{"formula": "cubic cadmium monosulfide", "sg": "F-43m", "case": "at 8 GPa", "xc": "r2SCAN", "volume [Å³/atom]": 22.8, "experimental value": "CdS (F-43m) at ambient pressure: volume 24.81 Å³/atom (diffraction)"}
{"formula": "Sc2GaC2", "sg": "I4/mmm", "xc": "PBE", "volume [Å³/atom]": 13.9}
{"formula": "ZnSnP2 (zinc tin diphosphide)", "sg": "I-42d", "case": "on the lattice of ZnSnAs2", "xc": "PBE", "bulk modulus [GPa]": 35, "experimental value": "unstrained ZnSnP2 (chalcopyrite, I-42d): bulk modulus 69.4 GPa (298 K)"}
{"formula": "hexagonal cadmium(II) selenide", "xc": "PET-OMAD-S (machine-learned potential)", "shear modulus (Hill average) [GPa]": 14.21, "Young's modulus (Hill average) [GPa]": 39.03, "elastic constant C11 [GPa]": 70.72, "elastic constant C12 [GPa]": 44.69, "elastic constant C13 [GPa]": 37.22, "elastic constant C33 [GPa]": 82.00, "experimental value": "shear modulus 15 GPa (polycrystal, 298 K), Young's modulus 50 GPa, C11 74.9 GPa (wurtzite, single crystal, 298 K, adiabatic), C12 45.2 GPa (single crystal, 298 K), C13 39.3 GPa (at room temperature, on a single crystal), C33 83.6 GPa (single crystal, 298 K)"}
{"formula": "B2 ScAg", "sg": "Pm-3m", "xc": "PBEsol", "density of states within about 0.2 eV of the Fermi level [states/eV per atom]": 0.822, "Drude plasma energy (mean over directions) [eV]": 5.033, "resistivity times mean free path, ρλ (mean over directions) [10⁻¹⁶ Ω m²]": 10.21}
{"formula": "zinc-blende ZnSe", "sg": "F-43m", "xc": "PBE", "elastic constant C44 [GPa]": 37.02, "Poisson's ratio (Hill average)": 0.294, "longitudinal speed of sound in a polycrystal [km/s]": 4.277, "transverse speed of sound in a polycrystal [km/s]": 2.310, "elastic Debye temperature [K]": 267.9, "experimental value": "C44 44.1 GPa (298 K), Poisson's ratio 0.28 (polycrystal, CVD), longitudinal speed of sound 4.58 km/s, transverse speed of sound 2.46 km/s, Debye temperature 273 K (from elastic constants, from measured elastic constants)"}
{"formula": "ordered Cs0.25K0.75I", "sg": "Pm-3m", "xc": "PBE", "volume [Å³/atom]": 50.6}
{"formula": "hcp elemental ruthenium", "case": "at 9 GPa", "xc": "EAM (force field)", "volume [Å³/atom]": 13.4, "experimental value": "Ru (P63/mmc) at ambient pressure: volume 13.57 Å³/atom (diffraction)"}
{"formula": "ordered NaBr0.75Cl0.25", "sg": "Pm-3m", "xc": "rSCAN", "mean electron mass [m_e]": 0.34}
{"formula": "InBN2", "sg": "P-4m2", "case": "+0.5% biaxial strain in the (001) plane", "xc": "PET-OMAD-S (machine-learned potential)", "volume [Å³/atom]": 10.0}
{"formula": "B3N2P", "sg": "I-4m2", "xc": "PET-MAD-S 1.6 (machine-learned potential)", "volume [Å³/atom]": 7.6}
{"formula": "K4Cl3F", "sg": "Pm-3m", "xc": "LDA", "remark": "doubtful", "hole mass (harmonic mean over directions) [m_e]": 3.976}
{"formula": "CdAs2", "sg": "I4122", "case": "at 1.5 GPa", "xc": "PBEsol", "remark": "doubtful: the gap is so narrow that the bands may be inverted", "mean electron mass [m_e]": 0.20, "experimental value": "CdAs2 (I4122) at ambient pressure: electron mass 0.2 m_e"}
{"formula": "NbW2", "sg": "P-3m1", "xc": "LDA", "density of states within about 0.2 eV of the Fermi level [states/eV per atom]": 0.446, "mean Fermi velocity [10⁵ m/s]": 8.086}
{"formula": "half-Heusler TiNiGe", "case": "at 6 GPa", "xc": "LDA", "volume [Å³/atom]": 13.7}
{"formula": "B3 beryllium monosulfide", "case": "+2.4% uniaxial strain along [111], other dimensions held", "xc": "GW (G0W0 from PBE)", "computed band gap [eV]": 4.54, "experimental value": "unstrained BeS (F-43m): band gap 5.5 eV"}
{"formula": "YLuV2O8", "sg": "I-4m2", "xc": "PBEsol", "birefringence (extraordinary less ordinary index)": 0.203}
{"formula": "CrSi2", "sg": "P6422", "xc": "PBEsol", "shear modulus (Hill average) [GPa]": 167.2, "Young's modulus (Hill average) [GPa]": 396.9, "elastic constant C11 [GPa]": 434.5, "elastic constant C12 [GPa]": 73.63, "elastic constant C13 [GPa]": 111.9, "experimental value": "shear modulus 153.3 GPa (single crystal), Young's modulus 347 GPa, C11 372.2 GPa (single crystal), C12 45.3 GPa (single crystal), C13 82.6 GPa (single crystal)"}
{"formula": "beta-SrCN2", "sg": "R-3m", "case": "-1.6% biaxial strain in the (0001) plane", "xc": "PBEsol", "lowest optical phonon at the zone centre (negative if imaginary) [cm⁻¹]": 210.5}
{"formula": "ceria (ceric oxide)", "sg": "Fm-3m", "case": "-1.5% biaxial strain in the (001) plane", "xc": "SevenNet-l3i5 (machine-learned potential)", "energy relative to the unstrained cell [meV/atom]": 6.961, "mean in-plane stress, positive in tension [GPa]": -5.554}
{"formula": "delafossite CuRhO2", "case": "+1.6% biaxial strain in the (0001) plane, other dimensions held", "xc": "r2SCAN", "computed smallest direct gap [eV]": 1.439}
{"formula": "LiGa2Ge", "sg": "Fm-3m", "xc": "r2SCAN", "remark": "doubtful", "mean Fermi velocity [10⁵ m/s]": 7.521}
{"formula": "TaHf2N3", "sg": "P-6m2", "xc": "PBEsol", "phonon-limited resistivity at 300 K [μΩ cm]": 34.5}
{"formula": "W (wolfram)", "sg": "Im-3m", "case": "+2% biaxial strain in the (111) plane, other dimensions held", "xc": "r2SCAN", "phonon-limited resistivity at 300 K [μΩ cm]": 6.1, "experimental value": "unstrained W (body-centered cubic, Im-3m): resistivity 5.5 μΩ cm"}